{"formula": "Zn3Pb2SiP6", "sg": "C2", "xc": "PET-OMat-S (machine-learned potential)", "remark": "without LO-TO splitting", "highest Γ-point phonon frequency [1/cm]": 449}
{"formula": "W2VSi2Ge", "sg": "Cmmm", "xc": "AM05", "remark": "doubtful: it includes the strain energy of another functional's geometry", "E_f [eV/atom]": 0.03}
{"formula": "tetragonal GaHg2CuSe4", "sg": "I-42m", "xc": "DFT (PBEsol)", "remark": "without LO-TO splitting", "highest Γ-point phonon frequency [1/cm]": 223}
{"formula": "L10 CuAu", "sg": "P4/mmm", "case": "+2% [100] uniaxial strain", "xc": "EAM (force field)", "average volume per atom [Å^3/atom]": 14.2, "lab value": "unstrained CuAu (P4/mmm): volume = 14.39 Å³/atom (diffraction)"}
{"formula": "chalcostibite copper antimony disulfide", "xc": "r2SCAN+rVV10", "calculated energy gap [eV]": 0.98, "lab value": "optical gap = 1.4 eV (taken as an indirect edge, at an unstated temperature, by diffuse reflectance, on a powder)"}
{"formula": "rhombohedral Bi4Ba3O9", "sg": "R32", "xc": "GW (G0W0@r2SCAN)", "calculated lowest direct bandgap [eV]": 2.495}
{"formula": "rhombohedral Y2MgTe4", "sg": "R-3m", "xc": "BEEF-vdW", "bulk modulus K [GPa]": 17}
{"formula": "NiCo2Al3", "sg": "P4/mmm", "xc": "DFT (LDA)", "remark": "doubtful: it includes the strain energy of another functional's geometry", "E_f [eV/atom]": -0.65}
{"formula": "trigonal Cd2Cu2Ba3As4", "sg": "P-3m1", "xc": "MVS", "calculated energy gap [eV]": 0.60}
{"formula": "tetragonal PdCaSiN", "sg": "P4/nmm", "xc": "MS-PBEl", "average volume per atom [Å^3/atom]": 16.0}
{"formula": "KTaO3", "sg": "Pm-3m", "case": "+1% uniaxial strain along [110]", "xc": "DFT (PBEsol)", "lowest optical-branch frequency at the BZ center (negative for an imaginary mode) [1/cm]": 48.88}
{"formula": "hexagonal AcCsSe2", "sg": "P6_3/mmc", "case": "biaxial ε∥ = +0.8%, (11-20) plane", "xc": "DFT (r2SCAN)", "lowest optical-branch frequency at the BZ center (negative for an imaginary mode) [1/cm]": 24.43, "average electronic part of the relative permittivity": 4.439, "mean long-wavelength refractive index": 2.107}
{"formula": "tetragonal ordered Cs0.5Rb0.5LiTe", "sg": "P4mm", "case": "at the lattice parameters of CsKLi2Te2", "xc": "HSEsol", "calculated energy gap [eV]": 3.04}
{"formula": "FrCsRb2Pt2H4", "sg": "Amm2", "xc": "DFT (r2SCAN)", "Γ-point frequency of the computational cell's topmost phonon branch [1/cm]": 1988, "energy of mixing ΔE_mix (reference states: Fr3CsPt2H4 and CsRb3Pt2H4, both in space group Amm2) [meV atom⁻¹]": 3.666}
{"formula": "cubic Cu4InMg", "sg": "F-43m", "xc": "hybrid DFT (HSE06)", "electronic DOS in a window of about ±0.2 eV centered on the Fermi energy [states/eV per atom]": 0.393}
{"formula": "monoclinic Al2TeS2", "sg": "Cc", "xc": "hybrid DFT (HSE06)", "calculated energy gap [eV]": 2.06}
{"formula": "tetragonal Tl2AsF5", "sg": "I4mm", "xc": "DFT (r2SCAN)", "calculated energy gap [eV]": 4.05}
{"formula": "tetragonal Ni2RuTi", "sg": "P4/mmm", "xc": "DFT (r2SCAN)", "ρph(300 K) in the ab plane [μΩ-cm]": 31.24, "phonon-limited resistivity along the c axis at room temperature [μΩ-cm]": 19.51, "electron-phonon coupling parameter": 0.435, "mean free path le of conduction electrons at room temperature [nm]": 3.720}
{"formula": "tetragonal Mo4C3", "sg": "I4/mmm", "xc": "r2SCAN+D3(BJ)", "E_f [eV/atom]": -0.04}
{"formula": "tetragonal YLa2Sc", "sg": "P4/mmm", "xc": "OFR2", "electronic DOS in a window of about ±0.2 eV centered on the Fermi energy [states/eV per atom]": 1.348, "⟨vF⟩ [10⁵ m/s]": 3.097}
{"formula": "YScPdZn", "sg": "Amm2", "xc": "DFT (PBEsol)", "lowest optical-branch frequency at the BZ center (negative for an imaginary mode) [1/cm]": 94.84}
{"formula": "β-gold monoselenide", "case": "+0.5% [001] uniaxial strain", "xc": "r2SCAN+D3(BJ)-ATM+SOC", "remark": "doubtful: the gap is so narrow that the bands may be crossed or inverted", "calculated lowest direct bandgap [eV]": 1.054}
{"formula": "rhombohedral ordered Hg0.75Zn0.25Se0.5Te0.5", "sg": "R3m", "xc": "DFT (r2SCAN)", "mass per unit volume [g/cm^3]": 7.293, "average nearest-neighbor distance ⟨dNN⟩ [Å]": 2.666, "unit-cell parameter a [Å]": 4.428, "cell parameter along the c axis [Å]": 43.45, "Hg-site bond length averaged over the 4 nearest neighbours [Å]": 2.729}
{"formula": "tetragonal SnYZn2N", "sg": "P4/mmm", "xc": "DFT (LDA)", "remark": "doubtful: it includes the strain energy of another functional's geometry", "E_f [eV/atom]": -0.45}